DFT results

demicheleite-(Cl) (BiSCl)
functional: PBE+D3(BJ)
cell volume per atom: 25.3 Å3/atom
experiment: volume 25.79 Å³/atom (diffraction)

ZrSeTe [P3m1], free-standing 2D crystal, 1 layer thick
functional: r2SCAN+D3(BJ)
valence band maximum below the vacuum level: 5.03 eV

NaSbO2 [C2/c]
functional: MACE-MPA-0 (machine-learned potential)
cell volume per atom: 16.1 Å3/atom

HfNbC₂ [P4/mmm], neutral point defect V(Nb), 32-site supercell
functional: rev-vdW-DF2
mean density of states in a window of roughly ±0.4 eV centred on EF: 0.261 states/eV per atom

Ti₂Mo₂CN₃ [Imm2], (100) slab, thickness t = 7.2 Å
functional: PBEsol
work function Φ: 3.78 eV

Cu, slab model of the (001) surface, around 14 angstroms thick, outermost copper swapped out for palladium
functional: LDA
mean density of states in a window of roughly ±0.2 eV centred on EF: 0.466 states/eV per atom

ordered CdS₀.₅Se₀.₅ [P3m1], (112̄0) slab, thickness t = 8.6 Å
functional: PBE
average nearest-neighbor distance ⟨dNN⟩: 2.548 angstrom
slab thickness between the outermost nuclei: 7.044 angstrom
shortest nearest-neighbor distance: 2.483 angstrom

Sc2AlIn3N6 [P2/m]
functional: PET-OMat-S (machine-learned potential)
polycrystalline shear modulus in the Voigt-Reuss-Hill approximation: 103.1 GPa
VRH Young's modulus: 258.6 GPa
maximum zone-centre phonon frequency ω_max of the modelled cell: 606.6 cm^-1
Poisson's ratio (Hill): 0.253
vL (polycrystal): 6.989 km/s
vt (polycrystal): 4.016 km/s

Na₈TiSiO₈ [P1]
functional: SevenNet-0 (machine-learned potential)
polycrystalline shear modulus in the Voigt-Reuss-Hill approximation: 26.87 GPa
VRH Young's modulus: 68.60 GPa
maximum zone-centre phonon frequency ω_max of the modelled cell: 876.1 cm^-1
energy of mixing ΔE_mix (reference states: Na₄SiO₄ and Na₄TiO₄, both in space group P1̄): 3.918 meV atom⁻¹
Poisson's ratio (Hill): 0.277
vL (polycrystal): 5.812 km/s

GeSb₂Te₄ [R3̄m], point defect Al(Ge), 1-in-4 replacement
functional: TPSS
mean density of states in a window of roughly ±0.4 eV centred on EF: 0.448 states/eV per atom

α-ZrSi [Pnma], Nb substituting for Zr, under -0.75% of biaxial strain in the (010) plane, 12.5% Nb
functional: PBE
mean density of states in a window of roughly ±0.4 eV centred on EF: 0.348 states/eV per atom

TaTiCo6Al4 [Pmm2]
functional: optB86b-vdW
mean density of states in a window of roughly ±0.4 eV centred on EF: 0.587 states/eV per atom
spin polarisation in the vicinity of the Fermi level: 21.12 %
highest spin moment of any atom: 0.553 Bohr magnetons

CaNiPI [R3m]
functional: PBE
mean density of states in a window of roughly ±0.2 eV centred on EF: 0.812 states/eV per atom
spin polarisation in the vicinity of the Fermi level: 5.02 %
highest spin moment of any atom: 0.307 Bohr magnetons

RuCuAl₄ [R3̄m], neutral point defect Hᵢ, 24-site supercell
functional: PBEsol
mean density of states in a window of roughly ±0.4 eV centred on EF: 0.374 states/eV per atom

TaTiP₂ [P4/mmm]
functional: LDA
length of lattice vector a: 3.494 angstrom
lattice constant c: 4.939 angstrom
theoretical density: 8.006 g/cc
average nearest-neighbor distance ⟨dNN⟩: 2.470 angstrom
average distance between P and its 6 nearest neighbours: 2.470 angstrom

ordered In₀.₅Ga₀.₅Se [P6₃mc], free-standing 2D crystal, 2 ML
functional: optB86b-vdW
remark: doubtful
CBM depth below vacuum: 4.53 eV

HfZrN2 [P-6m2], P substituting for N (site 2 of 4), 12.5% P
functional: PBEsol
mean density of states in a window of roughly ±0.4 eV centred on EF: 0.265 states/eV per atom

LiRuIn2 [Fm-3m], Ag substituting for In, 1 in 16
functional: PBE
mean density of states in a window of roughly ±0.4 eV centred on EF: 0.508 states/eV per atom

Zn5S2Se2Te [Imm2], Sb substituting for Se (site 2 of 2), 1 in 6
functional: PBEsol
length of lattice vector a: 3.975 angstrom
b lattice parameter: 3.966 angstrom
lattice constant c: 28.43 angstrom
average of the 4 shortest interatomic distances from the doping site: 2.543 angstrom
ΔV_atom/V_atom: 1.529 %

TiNbSi₄ [F222], (110) slab, thickness t = 4.1 Å
functional: r2SCAN+SOC
remark: doubtful
mean density of states in a window of roughly ±0.2 eV centred on EF: 0.663 states/eV per atom

C49 TiSi₂ [Cmcm], (001) slab, thickness t = 3.6 Å
functional: PBE
surface formation energy: 1.69 J m⁻²

Sc₂Ni₂SnTe [R3m], neutral point defect V(Sc) (site 1 of 2), 24-site supercell
functional: PBEsol
mean radial shift ⟨Δr⟩ of the defect's first neighbours (negative if inward): -0.020 angstrom
largest displacement of a host atom: 0.067 angstrom

ordered HfSe₀.₇₅Te₁.₂₅ [P3m1], point defect Sb(Te) (site 1 of 5), 1-in-15 replacement
functional: PBE+D3(BJ)
ΔE_sub: 1.31 eV

AlGe₁₀Si [P1], two solute atoms near each other
functional: PBEsol
remark: doubtful
E_int of the pair (< 0 for attraction): 0.510 eV

SiGe2N4 [P21/m], (010) surface, 6.0 Å film
functional: PBEsol
CBM depth below vacuum: 4.78 eV

AlGaPBr, free-standing 2D crystal
functional: HSEsol
valence band maximum below the vacuum level: 5.78 eV

Zr₂FeB₂ [P4/mbm]
functional: r2SCAN
mean density of states in a window of roughly ±0.4 eV centred on EF: 0.384 states/eV per atom
spin polarisation in the vicinity of the Fermi level: 11.26 %
highest spin moment of any atom: 1.000 Bohr magnetons

TiSiGe [C2/m], (100) slab, thickness t = 6.9 Å
functional: PBEsol
mean density of states in a window of roughly ±0.2 eV centred on EF: 0.516 states/eV per atom

LiCrRu2 [Fm-3m]
functional: WC
mean density of states in a window of roughly ±0.4 eV centred on EF: 0.801 states/eV per atom

Nb3Mo4 [C2/m]
functional: PET-MAD-S 1.6 (machine-learned potential)
enthalpy of formation: -0.04 eV atom⁻¹

HfZrSi2O8 [I-4m2]
functional: HSE06@PBE
theoretical Eg: 6.83 eV

ScSi2NbO8 [I-4m2]
functional: MACE-MPA-0+D3(BJ) (machine-learned potential)
enthalpy of formation: -3.05 eV atom⁻¹